DFT results

AlRh [No. 221]
functional: RPBE on rescaled r2SCAN geometries
energy of formation: -1.07 eV per atom
experiment: formation enthalpy = -212.7 kJ/mol (powder, direct synthesis calorimetry)

a-InGaZnO<sub>4</sub> obtained at a quenching rate of 3 K ps⁻¹, 16 O atoms (those within 4 Å of the defect) at an O vacancy holding two H (charge 0; as two H on metals; the missing O was bonded to 1 In, 1 Ga and 2 Zn; nearest metals Ga at 1.9 Å, Zn at 2.2 Å, In at 2.4 Å, Zn at 2.5 Å and Ga at 3.5 Å)
functional: DFT (r2SCAN)
remark: not checked against measurements; a learned potential made the glass
mean initial-state O 1s binding-energy shift (relative to the same atoms without the defect): -0.06 eV

an O vacancy near the interface of SiO2 on the polar faces of GaN, 4.8 Å into the amorphous SiO2 from interface 2, the N face, (000-1), of GaN against SiO2, at a site bonded to 2 Si
functional: DFT (r2SCAN)
remark: one site in one model; shallow levels aren't counted; a nearby site is lower; a lower state of another sort isn't counted
stable charge with the Fermi level at the VBM of GaN: 2 e
stable charge with the Fermi level at the CBM of GaN: 0.00 e

non-crystalline SiBCN with 8 atom % H (represented by Si<sub>28</sub>B<sub>24</sub>N<sub>54</sub>C<sub>8</sub>H<sub>10</sub>), reaction Si-C + H2O → Si-OH + H-C of one molecule with one Si-C bond, at one 1.82 Å bond picked for a low transition state, with the attacked Si bonded to 3 N and 1 C, and the leaving C to 1 B and 2 Si at angles of 106° and 133° to the bond
functional: transition-state theory on r2SCAN+rVV10
remark: not checked against measurements; the glass is a bond-switching model; other bonds change too; the attacked bond doesn't fully break; no tunnelling or back reaction
log10 of the prefactor in s⁻¹ (including the zero-point term, 25 °C): 14.2
log10 of the prefactor in s⁻¹ (including the zero-point term, 400 °C): 13.0
log10 of the prefactor in s⁻¹ (including the zero-point term, 900 °C): 12.7

P21/c HfO<sub>2</sub> with 3.12% of the cations replaced by Ba, charge-balanced by O vacancies at 1.56% site concentration, clamped to the polar phase's (001) plane at 0% biaxial strain, in its own lowest orientation, one quasi-random Hf31BaO63 cell
functional: DFT (PBEsol)
remark: not checked against measurements
shortest edge of the pseudocubic cell: 5.020 Å
middle edge of the pseudocubic cell: 5.249 Å
longest edge of the pseudocubic cell: 5.270 Å

[Sn(C<sub>2</sub>H<sub>3</sub>O<sub>2</sub>)(OH)<sub>3</sub>(H<sub>2</sub>O)<sub>2</sub>] in water, distorted octahedral, singlet, ligand bound by 1 carboxyl O; ligand, in any protonation state: acetate
functional: B3LYP-D4/C-PCM with no outer waters
highest harmonic wavenumber: 3793 cm-1

gas-phase reaction e + TaCl<sub>3</sub>Br → TaCl<sub>3</sub> + Br⁺ + 2e
functional: ωB97M-V//ωB97X-D3(BJ)
remark: not checked against measurements; includes a large, rough spin-orbit shift; a ground state's spin is unsure; spin-contaminated
thermochemical threshold energy at 0 K: 15.23 eV

amorphous indium gallium zinc oxide with an atomic ratio of In:Ga:Zn = 1:3:6, In atom (neighbours O at 2.06, 2.11, 2.13, 2.18 and 2.22 Å; nearest metal Zn at 2.99 Å; 3.53 Å from the defect) at an O vacancy (charge +1; the missing O was bonded to 3 In and 1 Zn; nearest metals In at 2.3 Å, Zn at 2.5 Å, In at 2.5 Å, In at 2.6 Å and In at 3.0 Å)
functional: LAK on r2SCAN geometries
remark: a learned potential made the glass; it may ionize in a larger cell; this form is never the stable one in HSE06
net s spin on the atom (in its PAW sphere): 0.003 electrons
net p spin on the atom (in its PAW sphere): -0.001 electrons
net d spin on the atom (in its PAW sphere): 0.000 electrons

Sc-doped tetragonal (P42/nmc) HfO<sub>2</sub> with Sc on 6.25% of cation sites and compensating vacancies on 1.56% of O sites, clamped to the polar phase's (111) plane at +2% biaxial strain, in its own lowest orientation, one quasi-random Hf30Sc2O63 cell
functional: r2SCAN+rVV10
remark: the tetragonal cell is distorted, and is tetragonal only on average
mean Born effective charge of Sc: 3.87 e
mean Born effective charge of Hf: 5.17 e
mean Born effective charge of O: -2.59 e

bcc Mo(001)/O (6.7 atoms/nm²)/bcc Mo(001) interface, listed from the bottom up, close-packed rows parallel
functional: LAK + Landauer transport
remark: the same calculation in r2SCAN missed its lab check on sharp joins of pure metals; an idealized interface
specific resistance: 0.530 fΩ m²
mean electron reflection probability: 39.0 %
Landauer conductance per area: 0.7361 ×10¹⁵ S/m²

Bi<sub>3</sub>In<sub>5</sub> [No. 140], r2SCAN structure
functional: r2SCAN with spin–orbit coupling + Boltzmann transport with a constant mean free path
remark: the same calculation in r2SCAN missed its lab check; without dispersion, so weakly bound layers or chains may lie too far apart; may not be converged
apparent carrier density from the size of the mean Hall coefficient at 295 K: 0.575 ×10²² cm⁻³
Hall mobility at 295 K per nm of mean free path: 3.54 cm²/(V s)

O-site N dopant in amorphous InGaZnO (In/Ga/Zn = 1/3/2)
functional: DFT (r2SCAN)
remark: a learned potential made the glass; not checked against measurements, and a related check on crystals missed
standard deviation over sites of the reaction energy of filling the O vacancy (from ½N2, charge 0 when empty and -1 when filled, Fermi level at the conduction band minimum): 0.55 eV
standard deviation over sites of the reaction energy of filling the O vacancy (from ½N2, charge +2 when empty and -1 when filled, Fermi level at the conduction band minimum): 0.61 eV

bare W(110), HfCl4 adsorbed on a full inhibitor layer of hexafluoroacetylacetone (enol) (bound by Hhfac → C5HO2F6* + ½ H2; 2.0 per nm²), 1.48 nm² cell
functional: transition-state theory on optB88-vdW//r2SCAN+rVV10
remark: not checked against measurements; with estimated vibrations
Arrhenius activation energy of molecular desorption (250 °C): 0.65 eV
log10 of the rate constant of molecular desorption in s⁻¹ (150 °C): 10.5
log10 of the rate constant of molecular desorption in s⁻¹ (250 °C): 12.0
log10 of the rate constant of molecular desorption in s⁻¹ (350 °C): 13.0

SiCl<sub>3</sub>N(CH<sub>3</sub>)<sub>2</sub>_ads → SiCl<sub>2</sub>N(CH<sub>3</sub>)<sub>2</sub>_ads + Cl_ads on silicon-terminated TiSi<sub>2</sub>(111) with the C54 structure
functional: rev-vdW-DF2
remark: this method missed its lab check
activation barrier from the adsorbed reactant: 0.80 eV
energy of the transition state relative to the gas-phase reactant: 0.14 eV

oxygen vacancy with added hydrogen near the interface between HfO<sub>2</sub> and (001) silicon, 0.3 Å into the amorphous HfO2 from interface 1, the upper (001) face of Si against HfO2
functional: hybrid DFT (HSE06)
remark: one site in one model
net spin moment (charge state -1): 0.00 μB
length of the H atom's shortest bond, to Si (charge state -1): 1.497 Å
intrinsic atomic orbital (IAO) charge of the H atom (charge state -1): -0.15 e

the Wulff shape of non-polar orthorhombic (Pbcn) HfO2, with water at a chemical potential of -1.5 eV from a free molecule's energy at 0 K, built from the faces (001), (010), (011), (100), (101), (110), (111)
functional: r2SCAN+rVV10
remark: not checked against measurements
area share of the (101) faces: 0.0 %